crystal; symmetry; system; method; remark; result; experiment
CaMnO3; Pnma; -; r2SCAN+U; -; bulk elastic modulus 194 GPa; bulk modulus = 171 GPa (orthorhombic perovskite, powder, angle-dispersive XRD under pressure)
P2O5 (phosphorus pentoxide); #15; (010) surface plane; r2SCAN; -; surface energy σ 0.67 J m⁻²; -
Li4MoO5; #79; -; r2SCAN+U; -; formation enthalpy -2.22 eV per atom; -
BaAgCuSiTe4; #9; -; HSE06; -; calculated min. direct gap 1.78 eV; -
ScGa7P8; #216; (110) surface plane; r2SCAN; -; surface energy σ 0.85 J m⁻²; -
Ca6Ti3Ta5N14; P-3m1; -; r2SCAN; -; "shear elastic modulus 157 GPa; tensile modulus 381 GPa"; -
MgNiO2; #129; -; HSE06; without scattering by spins; "κL along a at 300 K (HSE06, BTE) 33.01 W/m-K; HSE06-BTE κl ∥ b at 300 K 33.01 W/m-K; lattice thermal cond. κ_latt ∥ c (T = 300 K, HSE06, Boltzmann eq.) 21.64 W/m-K; average isotopically pure lattice thermal conductivity at 300 K (BTE, HSE06) 30.41 W/m-K; highest principal lattice thermal conductivity at 300 K from the Peierls–Boltzmann equation with the HSE06 hybrid functional 33.01 W/m-K"; -
Ba9Zr8SnO27; #162; -; r2SCAN; -; static dielectric constant 44.4; -
Ti4N3; #65; -; r2SCAN; -; formation enthalpy -1.74 eV per atom; -
ordered YSe0.75S0.25; #166; -; r2SCAN; -; "relative width of the superconducting gap distribution on the Fermi surface in r2SCAN, with any spin-orbit coupling correction 69 %; r2SCAN London penetration depth λL in the clean limit, including any SOC correction 60 nm; clean-limit coherence length (r2SCAN, with any SOC correction) 371 nm; λ⟨ω²⟩ (r2SCAN, with any SOC correction) 126 meV²; logarithmic average phonon frequency ω_log in r2SCAN, including any spin-orbit correction 12.6 meV"; -
Rb4KTlCd2Ga2Se8; #4; -; HSE06; -; net spin moment 0.00 μB/atom; -
Pb4Hf3TiO12; #8; -; r2SCAN; -; net spin moment 0.00 μB/atom; -